Calculated properties

scalar-relativistic Hartree-Fock predicts that an isolated system of one neutral fluorine atom and one neutral hafnium atom (classical trajectories on the repulsive branch of the lowest potential curve found, at the stated c.m. energy) (remark: not checked against measurements) has a momentum-transfer cross section at 100 eV of 2.93 Å², a momentum-transfer cross section at 300 eV of 1.80 Å², a momentum-transfer cross section at 1000 eV of 0.958 Å² and a momentum-transfer cross section at 3000 eV of 0.472 Å². r2SCAN-D4//ωB97X-D3(BJ) predicts that the gas-phase dissociative ionization e⁻ + c-C5F8 → C5F7 (SMILES F[C]1C(F)=C(F)C(F)(F)C1(F)F) + F⁺ + 2 e⁻ (parent molecule: octafluorocyclopentene) has an Eth (thermochemical, 0 K) of 21.87 eV. PBEsol predicts that wurtzite GaN doped with 25% Sc on the cation sites ((0001) film, in-plane biaxial strain 0%, a single quasi-random Ga₃₆Sc₁₂N₄₈ configuration) (remark: not checked against measurements) has a lattice constant a of 3.268 Å and a cell length c of 5.197 Å. rev-vdW-DF2 predicts that a 4-layer stack of H-MoTe2 in AbA BcB CaC BcB stacking (sites lettered from the bottom, anions in capitals) (remark: not checked against measurements) has an a (fixed at the monolayer value) of 3.523 Å, an interlayer adhesion energy per interface of 22.79 meV Å⁻², a change in electrostatic potential from the bottom vacuum to the top vacuum of -58.6 mV and an out-of-plane 2D polarisation (positive upwards) of -0.519 pC/m. scalar-relativistic PBE0 predicts that an isolated system of one neutral chromium atom and one neutral xenon atom (lowest state found, head-on (180° c.m. scattering), c.m. energies) (remark: not checked against measurements) has a distance of closest approach r0 at E = 1000 eV of 0.618 Å and a distance of closest approach r0 at E = 3000 eV of 0.4399 Å. optB88-vdW//rev-vdW-DF2 gives the loss of one I atom from adsorbed SiH₂I to the Cu(111) surface, leaving SiH₂* and I* (remark: not checked against measurements) a reaction energy at infinite separation of the adsorbed species of -0.14 eV. DD-RSH-CAM gives a hydrogen-for-selenium substitution in cristobalite-like germanium(IV) selenide (#122) (remark: this method missed its lab check) a maximum stable charge state of 1 e and a minimum stable charge q_min of -1 e. r2SCAN-D4//ωB97X-D3(BJ) predicts that dissociative electron attachment to gas-phase CrO₂(OH)₂ yielding O⁻ and CrO(OH)₂ (remark: not checked against measurements; the double hybrid and the other functionals disagree) has an Eth (thermochemical, 0 K) of 3.65 eV. r2SCAN gives an O vacancy near the interface of SiO2 on the polar faces of 4H-SiC (3.8 Å into the amorphous SiO2 from interface 2, the C face, (000-1), of 4H-SiC against SiO2, at a site bonded to 2 Si) (remark: one site in one model; the same calculation in HSE06 missed its lab check) an E(+2/0) − EV in terms of the 4H-SiC valence band edge of 0.94 eV. r2SCAN+rVV10 predicts that a Br atom (no bond to the surface; accepting 2 H bonds from N) of reacted HBr (split into Br (with no bond to the surface) and H (on N)) on (2×1)-reconstructed Si(100) surface with one Si–NH₂ and one Si–H per dimer, all Si–NH₂ on the same side of the row (adsorbed at an areal density of 0.85/nm²) (remark: other products may be lower) has a shortest accepted hydrogen-bond distance r(H···A) with N as donor of 2.07 Å and a z coordinate relative to the highest non-hydrogen atom of the slab without adsorbate of 1.2 Å. r2SCAN on r2SCAN+rVV10 geometries predicts that intact adsorbed tBuCOOH on 0.25 ML O(hcp)/Ru(0001)-(2×2) (adsorbed at an areal density of 0.99/nm²) has a work function of the adsorbate-covered surface of 4.33 eV. PBEsol gives perovskite-phase SrHfO₃ (P-1 film in (110) orientation, strained 0% along both in-plane directions) (remark: not checked against measurements) a strain energy E_strain relative to the zero-stress cell of 0.5 meV per formula unit and a ½(σ11 + σ22) in the film plane (positive when tensile) of -0.1 GPa. ωB97M-V//ωB97X-D3(BJ) predicts that the gas-phase dissociative electron attachment e⁻ + B(OiPr) → B + OiPr⁻ (remark: not checked against measurements) has an Eth (thermochemical, 0 K) of 4.68 eV. HSE06-D3//r2SCAN+rVV10 predicts that SiH₃(NiPr₂) adsorbed on the clean AlN(10-10) surface (non-dissociative adsorption, θ = 1.08 nm⁻²) (remark: not checked against measurements; at best metastable, as a reacted form is lower in r2SCAN+rVV10) has an adsorption energy E_ads (negative = exothermic) of -1.91 eV. r2SCAN predicts that Pd₅Ba₂Ge₄ (#64) (c < a < b setting) has an a of 11.083 Å, a b-axis lattice constant of 14.214 Å and a cell length c of 5.905 Å. When it is measured, a = 10.93, b = 14.164, c = 5.881 Å (173 K, diffraction, on the paper's own axes). r2SCAN with half a core hole gives an O atom (neighbours Ga at 1.85 Å (which has 4 O), Zn at 1.87 Å (3 O), Zn at 1.97 Å (4 O)) in underdense amorphous InGaZnO₄ of density 5.53 g/cm³ (pristine, quenched model 3, 1 eV broadening, energies calibrated against the measured ZnO peak) (remark: not checked against measurements; a learned potential made the glass) an oxygen K-edge photoabsorption cross section at peak 1 of 3 of 1.23 Mb, an O K-edge XANES peak height (absolute cross section, 2nd of 3 peaks) of 0.85 Mb and an absolute height of the 3rd of 3 oxygen K-edge absorption peaks of 0.65 Mb. HSE06+rVV10 on r2SCAN+rVV10 geometries gives one Pt atom on free-standing monolayer 1H-MoS2 with two neighbouring S vacancies in the upper face (remark: not checked against measurements) a penetration barrier from above, relative to the landing site of 4.03 eV and a crossing barrier from the lower face to the upper face, with the landed adatom as initial state of 1.21 eV. HSE06 gives a defect pair of a fluorine-for-oxygen substitution and a phosphorus-for-silicon substitution in quartz (silicon dioxide) (#154) (most stable configuration of each charge state) (remark: not checked against measurements) a rate of change of the formation energy with equibiaxial tensile strain in (001), charge -2, Fermi level at the top of the valence band of -60 meV/%, a strain derivative of the defect formation energy for uniaxial stress along [100] (tensile strain positive), charge state -2, EF at the VBM, minimum over defect orientations of -70 meV/% and a max. dE_f/dε over orientations (uniaxial stress ∥ [100], tensile ε > 0, q = -2, EF = E_VBM) of -4 meV/%. r2SCAN gives polar orthorhombic (Pca21) Hf0.5Zr0.5O2 with Gd on 6.25% of the cation sites and F on 3.12% of the anion sites (stress-free, one quasi-random Hf15Zr15Gd2O62F2 cell, single domain, axis 1 the long one and 3 along the polarization as counted from fluorite) (remark: not checked against measurements) an e33 piezoelectric coefficient of -1.36 C/m2, an e31 piezoelectric coefficient of -1.80 C/m2, an e32 piezoelectric coefficient of -1.62 C/m2, an e15 piezoelectric coefficient of -0.30 C/m2 and an e24 piezoelectric coefficient of 0.68 C/m2. HSE06-D3(BJ)//r2SCAN+rVV10 gives the reaction PH3(g) → PH2* + H* (dissociative adsorption) at the two atoms of one dimer (bare Ge and bare Ge) on biaxially strained (−3.0%) clean Ge(001)-(2×1) (2.41 nm² surface cell) (remark: not checked against measurements) a reactant adsorption energy (negative if bound) of -1.17 eV and a ΔE_rxn from the separated reactants to the product of -1.60 eV. harmonic transition-state theory on optB88-vdW//rev-vdW-DF2 gives the decomposition of adsorbed SiI₃N(C(CH₃)(NCH₃))(CH₃) to adsorbed SiI₂N(C(CH₃)(NCH₃))(CH₃) and an adsorbed iodine atom on the silicon-terminated (111) surface of NiSi₂ (remark: the same calculation in rev-vdW-DF2 missed its lab check on barriers; a lower, chelated state may have been missed) a decadic logarithm of the forward rate coefficient in s⁻¹ at 200 °C of 12.5, a decadic logarithm of the forward rate coefficient in s⁻¹ at 300 °C of 12.5 and a decadic logarithm of the forward rate coefficient in s⁻¹ at 400 °C of 12.5. B2GP-PLYP-D3(BJ)//ωB97X-D3(BJ) gives the gas-phase dissociative ionization e⁻ + SiMe(OMe)3 → Si(OMe)3 + CH3⁺ + 2 e⁻ (remark: not checked against measurements) an Eth (thermochemical, 0 K) of 13.83 eV. ωB97M-V//ωB97X-D3(BJ) predicts that the gas-phase dissociation MoCl4(NEtMe)⁺ → MoCl3(NEtMe)⁺ + Cl (remark: not checked against measurements; the ion is at best metastable) has an E_diss at 0 K of 1.30 eV. ωB97X-D3(BJ) gives gaseous CF3CHFCF3⁻ (doublet, much stretched, anion of: 1,1,1,2,3,3,3-heptafluoropropane) an E_ZPE of 1.227 eV. r2SCAN ΔSCF gives an O atom (of a hydroxyl; neighbours Ga at 1.87 Å (which has 4 O), In at 2.17 Å (6 O); H at 1.016 Å; 1.02 Å from the defect) at interstitial H (charge +1; as a hydroxyl; nearest metals Ga at 2.3 Å, In at 2.5 Å, Ga at 2.7 Å, Ga at 2.8 Å and In at 3.1 Å) in amorphous In-Ga oxide (In:Ga = 1:2) (remark: a learned potential made the glass; without the cell's charged background, about 0.2 eV higher per unit of positive charge) an oxygen 1s core-level binding energy minus its mean value in the film without defects of 1.17 eV. B3LYP-D4/C-PCM with no outer waters gives the aqueous [Mn(OH)₂(H₂O)₃] complex (distorted trigonal bipyramidal, sextet) a length of the O–H bond to the most positive H atom of 0.971 Å, a zero point energy EZP of 246.3 kJ mol⁻¹ and a coordination number of Mn of 5. rev-vdW-DF2 gives Rh(CH₂CHCH₂)₃* on CH₂CHCH₂-precovered Rh(111), 3.2 CH₂CHCH₂ nm⁻² (surface cell area 1.57 nm²) a length of the longest Rh-C bond within the adsorbed species of 2.24 Å and a max. C-C bond length (adsorbate) of 1.42 Å. rev-vdW-DF2 on r2SCAN+rVV10 geometries predicts that one Mn atom on free-standing monolayer 1H-MoTe2 with two Te vacancies, one in each face and as close as they can be (remark: not checked against measurements; assumes that the spin changes freely; leaving the opening costs more) has a ΔE‡ for passage through the sheet from the most stable site of 0.86 eV. optB86b-vdW gives a MoS₂/WS₂/WS₂ van der Waals heterostructure (bottom/middle/top) in the AbA/BaB/AbA configuration (stacking notation starts at the bottom, capitals mark anions, common in-plane lattice imposed on the layers) (remark: not checked against measurements) a lattice parameter a of 3.166 Å, an interlayer adhesion energy per interface of 25.27 meV Å⁻², a change in electrostatic potential from the bottom vacuum to the top vacuum of 34.2 mV and an out-of-plane 2D polarisation (positive upwards) of 0.303 pC/m. PBEsol predicts that the tetragonal (P42/nmc) phase of Hf₀.₅Zr₀.₅O₂ doped with Mg on 3.12% of cation sites, with 1.56% of the O sites vacant for charge compensation (stress-free, Zr₁₆Hf₁₅MgO₆₃ SQS supercell, one configuration) (remark: the same calculation in r2SCAN+rVV10 missed its lab check; the cell is held, and may deform if free; functionals disagree widely) has an average clamped static dielectric constant of 68.9, a lowest principal clamped static permittivity ε^S of 20.1, an ε2^S (static, ε1^S ≤ ε2^S ≤ ε3^S, principal values) of 85.7 and a highest principal component of the static clamped-strain permittivity of 101.0. r2SCAN gives GaN (wurtzite), Be content 8.33% and Zr content 8.33% of cation sites (stress-free, Ga₄₀Be₄Zr₄N₄₈ SQS supercell, one configuration) (remark: the same calculation in r2SCAN+rVV10 missed its lab check) a high-frequency dielectric constant perpendicular to the c axis of 5.63 and an ε∞,∥ of 5.83. HSE06 gives a boron-for-silicon substitution in Si₂CN₄ (silicon carbodiimide nitride) (#41) a nearest-neighbour B–N distance, charge state 0 of 1.48 Å, a boron displacement from the lattice site in the 0 charge state of 0.66 Å, a nearest-neighbour B–N distance, charge state -1 of 1.56 Å and a boron displacement from the lattice site in the -1 charge state of 0.06 Å.